Calculated properties

* copper antimony disulphide (CuSbS2) in Pnma, uniaxial [001] strain of +1%, laterally clamped: hybrid DFT (HSE06) computed min. direct gap 1.840 eV [measured: unstrained CuSbS2 (Pnma): smallest direct gap = 1.45 eV (powder, diffuse reflectance)]
* rock-salt ZrN in Fm-3m: optB88-vdW formation energy -2.05 eV per atom [measured: formation enthalpy = -87 kcal/mol (298 K)]
* GaInCu2O4 in C2/m, -1% axial strain in the [001] direction: DFT (LDA) CBM effective mass 0.46 m₀
* TiSnBa2O6 in Fm-3m: DFT-PBE (remark: without LO-TO splitting) highest phonon wavenumber at q = 0 (without LO–TO splitting) 716 cm^-1
* Ga2AlP3 in P3m1: PBE+D4 volume 20.1 Å³/atom
* PbTlI2Br in P4/mmm, P = 3 GPa: DFT-PBEsol volume 39.6 Å³/atom
* MoW3O12 in I4mm, P = 12 GPa: HSE06@PBE computed min. direct gap 2.049 eV
* SnSi5C6 in Cm, -1.2% (001) biaxial strain: PET-OMAD-S (machine-learned potential) volume 11.0 Å³/atom
* Mn2PAs in Pmn21: MACE-MPA-0 (machine-learned potential) volume 12.9 Å³/atom
* AlIrBi2O6 in P4/mmm: MACE-MPA-0 (machine-learned potential) (remark: doubtful: the cell is unstable against strain in DFT) elastic tensor component C11 277.0 GPa, elastic tensor component C12 161.3 GPa, elastic tensor component C13 122.0 GPa, elastic tensor component C33 297.5 GPa, elastic tensor component C44 -245.3 GPa
* γ-titanium monohydride in P4_2/mmc, P = 7.5 GPa: PET-OMat-S (machine-learned potential) volume 9.5 Å³/atom
* ZnMgO2 in P-4m2, +1.2% (100) biaxial strain: GLLB-SC computed min. direct gap 4.076 eV [measured: ZnMgO2 (alloy, P63mc): band gap = 4.5 eV (film)]